Task: estimate the mBEEF result for Cd₃HgZn₂Te₆ in Pm.
Answer: calculated largest energy gap near the Fermi level 0.748 eV and calculated highest occupied to lowest unoccupied eigenvalue gap 0.748 eV

Task: estimate the HSEsol result for a neutral missing gallium atom (v_Ga) (site 1 of 2) in Ga₂AlN₃ in Cc (periodic cell with 36 atoms).
Answer: calculated largest energy gap near the Fermi level 1.623 eV, calculated highest occupied to lowest unoccupied eigenvalue gap 0.538 eV, total spin moment ms of the cell 3 μB and largest on-site spin moment 0.589 μB
Measurements on Ga2AlN3 (alloy, P63mc) find a band gap of 4.09 eV (film, photoluminescence peak).

Q: What does DFT-LDA give for elpasolite cesium sodium lanthanum chloride?
A: The calculated largest energy gap near the Fermi level is 5.029 eV and the calculated highest occupied to lowest unoccupied eigenvalue gap is 5.029 eV.

Task: estimate the DD-r²SCANH result for the neutral selenium self-interstitial (Seᵢ) in Cd₅ZnSe₆ in P3m1 (periodic cell with 36 atoms).
Answer: calculated largest energy gap near the Fermi level 1.462 eV and calculated highest occupied to lowest unoccupied eigenvalue gap 1.462 eV

Task: estimate the GW (G0W0 from HSE06) result for a neutral Ga vacancy (site 2 of 2) in CdGa4O7 in C2/c (24-atom cell).
Answer: calculated largest energy gap near the Fermi level 3.677 eV and calculated highest occupied to lowest unoccupied eigenvalue gap 3.677 eV

Q: What does DD-RSH-CAM give for Ir substituting for Sn in α-PbO2-type SnO2 in Pbcn (1 in 8) (remark: doubtful)?
A: The calculated largest energy gap near the Fermi level is 3.402 eV.
Experimentally, SnO2 (Pbcn) has a band gap of 3.74 eV (film, optical transmission).

Q: What does GGA-PBEsol give for a cadmium-on-tungsten substitution (Cd_W) in wolframite-type magnesium tungstate (substituted fraction x = 1/4)?
A: The calculated largest energy gap near the Fermi level is 2.502 eV and the calculated highest occupied to lowest unoccupied eigenvalue gap is 0.075 eV.
In experiments on undoped MgWO4 (wolframite, P2/c), the band gap is 4.06 eV (direct, optical absorption).

Q: What does HSE give for neutral scandium on the potassium site (Sc_K) in KScSeTe in R3m (periodic cell with 28 atoms)?
A: The calculated largest energy gap near the Fermi level is 1.099 eV, the calculated highest occupied to lowest unoccupied eigenvalue gap is 0.317 eV, the total spin moment ms of the cell is 2 μB and the largest on-site spin moment is 0.728 μB.

Task: estimate the HSE result for an iridium-on-tantalum substitution (Ir_Ta) in double perovskite strontium aluminum tantalate in Fm3̄m (substituted fraction x = 1/4).
Answer: calculated largest energy gap near the Fermi level 2.728 eV, calculated highest occupied to lowest unoccupied eigenvalue gap 1.407 eV, total spin moment ms of the cell 2 μB and largest on-site spin moment 1.199 μB

Q: What does r²SCAN give for a palladium-on-zinc substitution (Pd_Zn) in hexagonal zinc metatitanate (substituted fraction x = 1/8)?
A: The calculated largest energy gap near the Fermi level is 1.454 eV and the calculated highest occupied to lowest unoccupied eigenvalue gap is 1.454 eV.
Measurements on undoped ZnTiO3 (R-3) find a band gap of 3.06 eV.

Task: estimate the HSE result for an indium-on-mercury substitution (In_Hg) (site 2 of 2) in MgCd₃Hg₂Te₆ in C2 (substituted fraction x = 1/6).
Answer: calculated largest energy gap near the Fermi level 1.077 eV and calculated highest occupied to lowest unoccupied eigenvalue gap 0.000 eV

Task: estimate the HSE result for Se substituting for As (site 2 of 3) in Ga3AlAs3Sb in R3m (1 in 12).
Answer: calculated largest energy gap near the Fermi level 0.249 eV and calculated highest occupied to lowest unoccupied eigenvalue gap 0.000 eV